Simulation summary

Compound; Symmetry; System; Theory; Remark; Volume [Å³ per atom]; observed
Rh₂Ga₂Sn intermetallic; P-3m1; -; r2SCAN; -; 17; -
NbW₄Mo₅ intermetallic; P4/mmm; -1% strain applied along the [001] axis; PET-MAD-S 1.6 (machine-learned potential); -; 16; -
zirconium hafnium chromium nitride Zr₄HfCrN₆; C2/m; -; HSE06; -; 13; -
Mn₆Zn₇ intermetallic; R-3m; -; HSE06; not the ground state; 16; -
hafnium titanium vanadium oxide Hf₂TiVO₈; C2/m; -; PET-OMat-S (machine-learned potential); -; 12; -
CaPt₂Au₄ intermetallic; I4/mmm; -2.4% strain applied along the [110] axis; r2SCAN; -; 18; -
Co₂Ir₂CuRu₂ intermetallic; Pm; -; PBEsol; -; 13; -
molybdenum chromium carbide MoCr₂C; Cmcm; -; PET-OMat-S (machine-learned potential); -; 11; -
B2 RuAl; Pm-3m; -; optB88-vdW; -; 14; volume 13.39 Å³/atom (diffraction)
TiCo₄Ni intermetallic; F-43m; -; r2SCAN; doubtful; 12; -
VMnFe₄ intermetallic; F-43m; -; BEEF-vdW; doubtful; 12; -
ZrPd₆Ga intermetallic; Amm2; -; r2SCAN; -; 15; -